Calculated properties

K-Ba compound KBa<sub>3</sub> (space group P6<sub>3</sub>/mmc, hexagonal) by DFT-PBEsol → lattice constant a 8.835 Å, lattice constant c 7.313 Å, density 3.030 g/cm³, mean distance to the nearest neighbour 4.352 Å, mean distance from K to its 12 nearest neighbours 4.453 Å
carobbiite (potassium fluoride), (110) face, d<sub>slab</sub> = 5.6 Å by PBE+D3(BJ) → electron affinity 1.07 eV
ilmenite-type NaNbO3 (space group R-3) by HSE06@PBE → calculated band gap 6.13 eV [lab value: NaNbO3 (Pbcm): band gap 3.78 eV (295 K, spectroscopic ellipsometry)]
GeSb<sub>2</sub>SeTe<sub>3</sub>, neutral tellurium-site vacancy (next to 3 Ge and 3 Sb) in a sheet, vs. pure elements, 28 atoms/cell by PET-OMat-S (machine-learned potential) → formation energy 1.20 eV
L12 NiAu3 (space group Pm-3m), (111) surface, 9.1 Å film by EAM (force field) → surface energy 1.04 J/m2
scandium orthotantalate (ScTaO<sub>4</sub>) (space group I-4m2, tetragonal) by DFT-PBEsol → elastic constant C44 32.78 GPa
ordered ZnSe<sub>0.25</sub>S<sub>0.75</sub> (space group P-43m, cubic), neutral selenium-site vacancy, 32-site supercell by PBE0@PBE → calculated widest gap near the Fermi level 3.479 eV, calculated gap between filled and empty levels 3.479 eV
yttrium scandium aluminum nitride YScAlN<sub>3</sub> (space group C2/m, monoclinic), (100) face, d<sub>slab</sub> = 14.4 Å by DFT-PBE → ionization potential 3.29 eV
TiSiN<sub>2</sub>O (space group Cc, monoclinic), (010) face, d<sub>slab</sub> = 11.6 Å by DFT-PBEsol → surface energy 1.60 J/m2
NaGaSiGeO<sub>6</sub> (space group C2, monoclinic) by MACE-MPA-0 (machine-learned potential) → formation energy -2.26 eV/atom
niobium monophosphide (NbP) (space group P-6m2, hexagonal), (11-20) face, d<sub>slab</sub> = 10.0 Å by PET-MAD-S 1.6 (machine-learned potential) → surface energy 2.50 J/m2
FeB (space group I41/amd) by DFT-PBEsol → lattice constant a 2.902 Å, lattice constant c 14.79 Å, density 7.108 g/cm³, mean distance to the nearest neighbour 1.954 Å, shortest distance between two atoms 1.791 Å [lab value: FeB (orthorhombic, Pnma): density 6.7 g/cm³]
GeSb<sub>2</sub>Se<sub>4</sub>, neutral germanium antisite on the selenium site (site 4 of 4) in a sheet, 28-site supercell by rev-vdW-DF2 → height between the outermost atoms 10.71 Å, mean outward shift of the defect site's first shell of neighbours -0.155 Å, largest shift of a host atom 0.175 Å
L12 Fe<sub>3</sub>Ni (space group Pm-3m, cubic) by DFT-PBEsol → density of states within about 0.2 eV of the Fermi level 1.409 states/eV per atom, mean Fermi velocity 2.495 10⁵ m/s, spin polarisation near the Fermi level 11.76 %, largest spin moment on one atom 1.924 μB
TlAlF4 (space group I4/mcm), neutral F vacancy (2-fold site), 24-atom cell, from the pure elements by SevenNet-0 (machine-learned potential) → formation energy 5.15 eV
titanium vanadium oxide TiVO<sub>4</sub> (space group Cmmm, orthorhombic), (010) face, d<sub>slab</sub> = 9.9 Å by DFT (r2SCAN) (remark: doubtful: it includes the strain energy of another functional's geometry) → surface energy 0.53 J/m2
CaBe<sub>2</sub>CS (space group P3m1, trigonal) by DFT-PBE → calculated band gap 1.23 eV
Zr-Ni-Zn compound ZrNi<sub>4</sub>Zn (space group F-43m, cubic), neutral zinc antisite on the nickel site, vs. pure elements, 24 atoms/cell by DFT (LDA) (remark: doubtful: it includes the strain energy of another functional's geometry) → formation energy 0.30 eV
ordered Hf<sub>0.5</sub>Zr<sub>0.5</sub>Cl<sub>4</sub> (space group P2, monoclinic) by PBE+D3(BJ) → lattice constant a 6.193 Å, lattice constant b 7.394 Å, lattice constant c 6.319 Å, density 3.352 g/cm³, mean distance to the nearest neighbour 2.386 Å, β of the conventional cell 108.7 °
α-germanium monoselenide (space group Pnma, orthorhombic), ultrathin sheet, number of layers: 1 by LAK → electron affinity 3.08 eV [lab value: GeSe (Pnma): electron affinity 4.27 eV (ionisation energy less the band gap)]
Mo4S7Se (space group P3m1), neutral S-on-Se antisite, 48-atom cell, from the pure elements by SevenNet-0+D3(BJ) (machine-learned potential) → formation energy -0.53 eV
ordered Sb<sub>2</sub>S<sub>0.5</sub>Se<sub>0.5</sub>Te<sub>2</sub> (space group Pm, monoclinic), ultrathin sheet, 2L by HSE06@PBE → calculated band gap 0.66 eV
LiAsSe<sub>2</sub> (space group Cc, monoclinic), (010) face, d<sub>slab</sub> = 8.1 Å by revPBE+D3(BJ) → ionization potential 5.17 eV
SnGeSiN4 (space group P21/m), (010) surface, 7.8 Å film by PBE+D3(BJ) (remark: doubtful: it includes the strain energy of another functional's geometry) → surface energy 1.97 J/m2
ordered Hg<sub>0.5</sub>Zn<sub>0.5</sub>O (space group P3m1, trigonal), (11-20) face, d<sub>slab</sub> = 10.0 Å by DFT-PBEsol → electron affinity 5.47 eV
Th-Rh-Al-Ga compound Th<sub>3</sub>Rh<sub>3</sub>Al<sub>2</sub>Ga (space group Amm2, orthorhombic) by DFT (r2SCAN) → density of states within about 0.4 eV of the Fermi level 0.606 states/eV per atom, energy of mixing from ThRhAl and ThRhGa in the P-62m structure -3.446 meV/atom
ordered Hf<sub>0.5</sub>Zr<sub>0.5</sub>SiO<sub>4</sub> (space group I-4m2, tetragonal) by RPBE → calculated band gap 4.61 eV
ordered MoSe<sub>1.25</sub>S<sub>0.75</sub> (space group P1, triclinic), neutral selenium antisite on the sulfur site (site 1 of 3), vs. pure elements, 24 atoms/cell by SevenNet-l3i5+D3(BJ) (machine-learned potential) → formation energy 0.48 eV
CuAl2-type Ta<sub>2</sub>Ni (space group I4/mcm, tetragonal), (101) face, d<sub>slab</sub> = 3.8 Å by DFT-PBE → work function 4.23 eV
WTeMoO<sub>9</sub> (space group P3m1, trigonal) by DFT-PBE (remark: doubtful: it includes the strain energy of another functional's geometry) → energy of mixing from W2MoO9 and Te2MoO9 in the P-3m1 structure -25.69 meV/atom
CoNi6 (space group C2/m), (100) surface, 14.9 Å film by vdW-DF → work function 4.29 eV
Cs2PdPt2Se4 (space group Fmmm) by DFT (r2SCAN) → lattice constant a 6.734 Å, lattice constant b 11.17 Å, lattice constant c 14.29 Å, density 6.661 g/cm³, mean distance to the nearest neighbour 2.752 Å, shortest distance between two atoms 2.474 Å